First-principles data

W2CaB6 (Immm, No. 71) / PBEsol / cell volume per atom 10.3 A^3/atom
MgP4 (magnesium tetraphosphide) (P2_1/c, No. 14) / r2SCAN+rVV10 / cell volume per atom 19.5 A^3/atom [experiment: volume 19.46 Å³/atom (diffraction)]
Aurivillius-phase strontium bismuth titanate (Cmc2_1, No. 36) / HSE06 / cell volume per atom 12.8 A^3/atom
SnGa2Te (I-42d, No. 122) / r2SCAN / cell volume per atom 30.0 A^3/atom
In2ZnSeS3 (P2/m, No. 10) / r2SCAN+rVV10 / cell volume per atom 23.7 A^3/atom
Zr8C2N3 (C2/m) / r2SCAN / cell volume per atom 15.3 A^3/atom
ScCu3Se3 (R-3, No. 148) / HSE06 / cell volume per atom 18.8 A^3/atom
C6H2F4 (tetrafluorobenzene) (P2_1/c, No. 14) / r2SCAN+D4 / cell volume per atom 10.9 A^3/atom [experiment: volume 11.81 Å³/atom (173 K, diffraction)]
AlHg2AgSe4 (I-42m, No. 121) / r2SCAN+rVV10 / cell volume per atom 26.6 A^3/atom
BaZnO2 (barium zincate) (P3_121, No. 152) / r2SCAN / cell volume per atom 16.8 A^3/atom [experiment: volume 16.84 Å³/atom (diffraction)]
Rb3Y(BO3)2 (Pnnm) / r2SCAN+rVV10 / cell volume per atom 15.4 A^3/atom
Ba2IrZn (R3m) / r2SCAN+rVV10 / cell volume per atom 36.0 A^3/atom